Computed values

Crystal & Symmetry & System & Method & Mean atomic volume [Å³/atom] & experiment \\
\hline
CuAl4Si & I41/amd & - & r²SCAN & 17 & - \\
TaNbPt10 & C2/m & - & HSE06 & 15 & - \\
orthorhombic TiMoC & Pmn21, No. 31 & - & r²SCAN & 12 & - \\
tetragonal In4SnSb & P4/mmm, No. 123 & - & PET-OMat-S (machine-learned potential) & 28 & - \\
monoclinic Sr2MgCd3In2Sn2 & C2, No. 5 & - & PET-OMAD-S (machine-learned potential) & 27 & - \\
orthorhombic Ti3Mn & Immm, No. 71 & - & HSE06 & 15 & - \\
NaSbSe2 & R-3m & - & LDA & 24 & - \\
tetragonal Ti2VSi2 & P4/mbm, No. 127 & +0.5% [110] uniaxial strain & r²SCAN & 14 & - \\
orthorhombic potassium selenide & Pnma, No. 62 & - & r2SCAN+D4 & 34 & K2Se (Fm-3m): volume = 37.69 Å³/atom (diffraction) \\
rhombohedral HgInPTe & R3m, No. 160 & biaxial ε∥ = +1.5%, (10-10) plane & HSE06 & 31 & - \\
Hf2ZnIn & P4/mmm & - & HISS & 20 & - \\
monoclinic CdZn3S3Te & Cm, No. 8 & - & HSE06 & 23 & - \\
ε-tantalum mononitride & P-62m, No. 189 & under 2 GPa & HISS & 11 & TaN (P-62m) at ambient pressure: volume = 11.34 Å³/atom (diffraction) \\
CaMgBiCl & R-3m & - & rVV10 & 29 & - \\
tetragonal GaSbSe4 & P-42c, No. 112 & - & HSE06+D3 & 32 & - \\
tetragonal MnPb2 & I4/mcm, No. 140 & - & PBEsol & 23 & - \\